{"compound": "SrCdZnSi2", "space_group": "I-4m2", "method": "HSE06", "volume [Å³/atom]": 21.1}
{"compound": "Mo3As2P", "space_group": "No. 190", "method": "PBEsol", "volume [Å³/atom]": 15.3}
{"compound": "Zr2Cu4SiGe3", "space_group": "No. 38", "method": "MACE-MPA-0 (machine-learned potential)", "volume [Å³/atom]": 15.3}
{"compound": "Ba3PtO4", "space_group": "No. 139", "system": "(001) in-plane biaxial strain of +1%", "method": "BEEF-vdW", "volume [Å³/atom]": 19.2}
{"compound": "Co4As4SeS3", "space_group": "R3", "method": "HSE06", "volume [Å³/atom]": 14.6}
{"compound": "MnPbO3", "space_group": "No. 148", "method": "PET-OMat-S (machine-learned potential)", "volume [Å³/atom]": 18.0}
{"compound": "α-beryllium sulfate", "method": "r2SCAN", "volume [Å³/atom]": 11.6, "experiment": "volume 11.59 Å³/atom (diffraction)"}
{"compound": "AuCoO2", "space_group": "No. 166", "method": "r2SCAN+rVV10", "volume [Å³/atom]": 10.8}
{"compound": "CdScAsS", "space_group": "R3m", "method": "SevenNet-l3i5 (machine-learned potential)", "volume [Å³/atom]": 27.9}
{"compound": "La2Ag2O5", "space_group": "No. 12", "system": "at p = 8 GPa", "method": "HSE12s", "volume [Å³/atom]": 14.1}
{"compound": "Ag2SiTe3", "space_group": "No. 8", "method": "PBEsol", "volume [Å³/atom]": 29.5}
{"compound": "Cd3Zn2Te5", "space_group": "No. 160", "method": "r2SCAN", "volume [Å³/atom]": 32.5}
{"compound": "WRu2Ir", "space_group": "No. 63", "method": "HSEsol", "volume [Å³/atom]": 13.7}
{"compound": "Hg2Te2Se3S", "space_group": "No. 8", "system": "(001) in-plane biaxial strain of +0.75%", "method": "HSE06+D3(BJ)", "volume [Å³/atom]": 25.6}
{"compound": "SnSiO4", "space_group": "No. 65", "system": "(001) in-plane biaxial strain of -3%", "method": "PBEsol", "volume [Å³/atom]": 9.6}
{"compound": "Cu2CdSnTe4", "space_group": "No. 121", "method": "PBEsol", "volume [Å³/atom]": 29.4}
{"compound": "MoW3", "space_group": "Immm", "method": "PBEsol", "volume [Å³/atom]": 15.6}
{"compound": "Al2TeSe", "space_group": "C2", "method": "r2SCAN", "volume [Å³/atom]": 22.7}
{"compound": "Cs2LiSbCl6", "space_group": "No. 225", "method": "PBEsol", "volume [Å³/atom]": 28.1}
{"compound": "Na3Ag3Sb2", "space_group": "No. 166", "method": "LDA", "volume [Å³/atom]": 23.8}
{"compound": "Sc2YN3", "space_group": "No. 164", "method": "r2SCAN", "volume [Å³/atom]": 12.5}
{"compound": "KTO", "space_group": "No. 221", "system": "relaxed from P4mm", "method": "PBEsol", "volume [Å³/atom]": 12.7, "experiment": "volume 12.69 Å³/atom (298 K, diffraction)"}
{"compound": "CGe13", "space_group": "No. 119", "method": "PET-OMat-S (machine-learned potential)", "volume [Å³/atom]": 22.0}
{"compound": "Co4Ni2Pt3", "space_group": "No. 12", "method": "EAM (force field)", "volume [Å³/atom]": 12.3}